Simulation summary

crystal, symmetry, case, experiment, theory, remark, result
VZrS2Se2, "P-3m1, No. 164", -, -, rev-vdW-DF2, -, unit-cell parameter a 3.528 Å; lattice constant c 11.78 Å; ρ_calc 4.763 g/cm3; average nearest-neighbor distance 2.534 Å; shortest Zr–X distance (X in the first shell) 2.544 Å; longest Zr–X distance (X = first-shell neighbor) 2.544 Å
AgAl3As2Se2, P-4m2, -, -, HSE06, -, unit-cell parameter a 3.990 Å; lattice constant c 11.98 Å; ρ_calc 4.324 g/cm3; average nearest-neighbor distance 2.465 Å
Cu5Rh, "R32, No. 155", -, -, r²SCAN, -, unit-cell parameter a 4.437 Å; lattice constant c 12.63 Å; ρ_calc 9.732 g/cm3; average nearest-neighbor distance 2.553 Å
thionyl fluoride (SOF2), "P21/c, No. 14", at 1 GPa, -, rev-vdW-DF2, -, unit-cell parameter a 7.765 Å; cell parameter along the b axis 4.845 Å; lattice constant c 6.678 Å; ρ_calc 2.341 g/cm3; average nearest-neighbor distance 1.540 Å; d_avg (F site to first-shell neighbours) 1.634 Å
La2Fe2SiGe3, Pm, -, -, r²SCAN, -, unit-cell parameter a 4.424 Å; cell parameter along the b axis 4.222 Å; lattice constant c 8.316 Å; ρ_calc 7.011 g/cm3; average nearest-neighbor distance 2.503 Å
Hf2VSe6, C2/m, -, -, rev-vdW-DF2, -, unit-cell parameter a 16.24 Å; cell parameter along the b axis 3.617 Å; lattice constant c 7.652 Å; ρ_calc 6.811 g/cm3; average nearest-neighbor distance 2.594 Å; angle β between the conventional lattice vectors a and c 107.0 °
RhCdF6, "R-3, No. 148", -, -, r²SCAN, -, unit-cell parameter a 5.105 Å; lattice constant c 14.49 Å; ρ_calc 5.014 g/cm3; average nearest-neighbor distance 1.960 Å
In4Mn4Nb3Ta5, "I4mm, No. 107", at 7.5 GPa, -, r²SCAN, -, unit-cell parameter a 5.833 Å; lattice constant c 15.31 Å; ρ_calc 11.87 g/cm3; average nearest-neighbor distance 2.663 Å; shortest Nb–X distance (X in the first shell) 2.589 Å; longest Nb–X distance (X = first-shell neighbor) 3.118 Å
Ni2CoRu, "Imm2, No. 44", -1.5% uniaxial strain along [001], -, PBEsol, -, unit-cell parameter a 2.532 Å; cell parameter along the b axis 8.187 Å; lattice constant c 4.315 Å; ρ_calc 10.30 g/cm3; average nearest-neighbor distance 2.489 Å; shortest Co–X distance (X in the first shell) 2.484 Å
MoRaF6, "R-3m, No. 166", +2% biaxial strain in the (11-20) plane, -, r²SCAN, -, unit-cell parameter a 7.734 Å; lattice constant c 7.602 Å; ρ_calc 5.615 g/cm3; average nearest-neighbor distance 2.071 Å; shortest F–X distance (X in the first shell) 1.944 Å; longest F–X distance (X = first-shell neighbor) 1.979 Å
InAu4Ca5, "P4/mmm, No. 123", -, -, r²SCAN, -, unit-cell parameter a 3.613 Å; lattice constant c 18.81 Å; ρ_calc 7.459 g/cm3; average nearest-neighbor distance 3.143 Å
Tl4Se5Te, I4/m, -, -, r²SCAN, -, unit-cell parameter a 9.740 Å; lattice constant c 5.935 Å; ρ_calc 7.905 g/cm3; average nearest-neighbor distance 2.914 Å; shortest Tl–X distance (X in the first shell) 2.978 Å; longest Tl–X distance (X = first-shell neighbor) 3.234 Å
GaIn5Co8Ru2, "I4/mmm, No. 139", -, -, r²SCAN, -, unit-cell parameter a 4.306 Å; lattice constant c 24.53 Å; ρ_calc 9.620 g/cm3; average nearest-neighbor distance 2.602 Å
Cu6Co3TiZr2, "Fmmm, No. 69", -0.8% biaxial strain in the (001) plane, -, r²SCAN, -, unit-cell parameter a 4.976 Å; cell parameter along the b axis 8.155 Å; lattice constant c 15.24 Å; ρ_calc 8.469 g/cm3; average nearest-neighbor distance 2.464 Å; shortest Ti–X distance (X in the first shell) 2.449 Å
Re2Pt2Se5Te3, "P3m1, No. 156", -, -, rev-vdW-DF2, -, unit-cell parameter a 3.555 Å; lattice constant c 24.75 Å; ρ_calc 9.444 g/cm3; average nearest-neighbor distance 2.609 Å
Al2MoTi3, "P4/mmm, No. 123", at 6 GPa, -, r²SCAN, -, unit-cell parameter a 3.186 Å; lattice constant c 9.120 Å; ρ_calc 5.265 g/cm3; average nearest-neighbor distance 2.704 Å; shortest Mo–X distance (X in the first shell) 2.670 Å; longest Mo–X distance (X = first-shell neighbor) 3.186 Å
Pb2Ge3C, Cm, -, -, r²SCAN, -, unit-cell parameter a 13.44 Å; cell parameter along the b axis 4.048 Å; lattice constant c 5.847 Å; ρ_calc 7.423 g/cm3; average nearest-neighbor distance 2.270 Å; angle β between the conventional lattice vectors a and c 115.0 °
Sn2Ag2SiGeSe8, "C2, No. 5", -3% biaxial strain in the (010) plane, -, r²SCAN, -, unit-cell parameter a 8.613 Å; cell parameter along the b axis 10.99 Å; lattice constant c 8.565 Å; ρ_calc 4.857 g/cm3; average nearest-neighbor distance 2.424 Å; shortest Ge–X distance (X in the first shell) 2.371 Å
Al5As2Sb3, "R-3m, No. 166", +2% uniaxial strain along [0001], -, r²SCAN, -, unit-cell parameter a 3.822 Å; lattice constant c 50.95 Å; ρ_calc 5.022 g/cm3; average nearest-neighbor distance 2.728 Å; shortest Al–X distance (X in the first shell) 2.645 Å; longest Al–X distance (X = first-shell neighbor) 2.918 Å
Pt3WTi2, "P3m1, No. 156", at 9 GPa, -, PBEsol, -, unit-cell parameter a 2.760 Å; lattice constant c 13.39 Å; ρ_calc 16.26 g/cm3; average nearest-neighbor distance 2.676 Å; shortest Ti–X distance (X in the first shell) 2.641 Å; longest Ti–X distance (X = first-shell neighbor) 2.832 Å
GaZnCo2Pt2Hf2, "P-4m2, No. 115", at 1.5 GPa, -, PBEsol, -, unit-cell parameter a 4.398 Å; lattice constant c 6.098 Å; ρ_calc 14.08 g/cm3; average nearest-neighbor distance 2.674 Å; shortest Hf–X distance (X in the first shell) 2.672 Å; longest Hf–X distance (X = first-shell neighbor) 2.680 Å
TaNbWMo, P4mm, -, "TaNbWMo (bcc, Im-3m): density 13.75 g/cm³ (as-cast, near-equiatomic)", r²SCAN, -, unit-cell parameter a 3.224 Å; lattice constant c 6.450 Å; ρ_calc 13.71 g/cm3; average nearest-neighbor distance 2.789 Å
Pt4NbSe10, "C2/m, No. 12", -, -, r2SCAN+rVV10, doubtful: two programs disagree under rev-vdW-DF2, unit-cell parameter a 13.05 Å
Nb4TiTaGe4, "P4/m, No. 83", -, -, r²SCAN, -, unit-cell parameter a 6.805 Å; lattice constant c 3.564 Å; ρ_calc 8.963 g/cm3; average nearest-neighbor distance 2.597 Å; shortest Ti–X distance (X in the first shell) 2.623 Å; longest Ti–X distance (X = first-shell neighbor) 2.623 Å
C12H8AgN5O3, "C2, No. 5", -, -, r2SCAN+D3(BJ), -, unit-cell parameter a 27.10 Å; cell parameter along the b axis 6.402 Å; lattice constant c 3.569 Å; ρ_calc 2.032 g/cm3; average nearest-neighbor distance 1.193 Å; angle β between the conventional lattice vectors a and c 93.73 °
C6H12N2PdS4, "P-1, No. 2", -3% biaxial strain in the (100) plane, "C6H12N2PdS4 (P-1): a = 6.482, b = 7.034, c = 7.68 Å (295 K, X-ray diffraction, on the paper's own axes)", HSE06+D3, -, unit-cell parameter a 6.655 Å; cell parameter along the b axis 6.821 Å; lattice constant c 7.372 Å; ρ_calc 2.048 g/cm3; average nearest-neighbor distance 1.274 Å; shortest Pd–X distance (X in the first shell) 2.307 Å
WMoZr6N12, "Cm, No. 8", +1% uniaxial strain along [010], -, r²SCAN, -, unit-cell parameter a 10.90 Å; cell parameter along the b axis 8.675 Å; lattice constant c 5.311 Å; ρ_calc 6.584 g/cm3; average nearest-neighbor distance 1.985 Å; shortest Mo–X distance (X in the first shell) 1.832 Å
Pd4MnTi3, "P4/mmm, No. 123", -, -, PBEsol, -, unit-cell parameter a 3.088 Å; lattice constant c 12.07 Å; ρ_calc 9.002 g/cm3; average nearest-neighbor distance 2.606 Å
Cu2BaSiSe4, "I222, No. 23", +1.6% uniaxial strain along [100], "unstrained Cu2BaSiSe4 (trigonal): density 5.281 g/cm³ (single crystal, calculated from X-ray cell)", HSE06, -, unit-cell parameter a 6.568 Å; cell parameter along the b axis 7.508 Å; lattice constant c 8.285 Å; ρ_calc 4.946 g/cm3; average nearest-neighbor distance 2.436 Å; shortest Ba–X distance (X in the first shell) 3.384 Å
Si5C, "Fmmm, No. 69", -, -, r²SCAN, -, unit-cell parameter a 3.686 Å; cell parameter along the b axis 8.897 Å; lattice constant c 26.37 Å; ρ_calc 2.342 g/cm3; average nearest-neighbor distance 2.102 Å
SnPb2SSe2, "Imm2, No. 44", -, -, r²SCAN, -, unit-cell parameter a 4.277 Å; cell parameter along the b axis 6.059 Å; lattice constant c 12.94 Å; ρ_calc 7.162 g/cm3; average nearest-neighbor distance 2.939 Å
titanium monosilicide (TiSi), "Cmmm, No. 65", +1.5% uniaxial strain along [001], "unstrained TiSi (orthorhombic, Pnma): density 4.34 g/cm³ (printed as specific gravity)", r²SCAN, -, unit-cell parameter a 3.636 Å; cell parameter along the b axis 4.111 Å; lattice constant c 3.862 Å; ρ_calc 4.369 g/cm3; average nearest-neighbor distance 2.652 Å; shortest Si–X distance (X in the first shell) 2.652 Å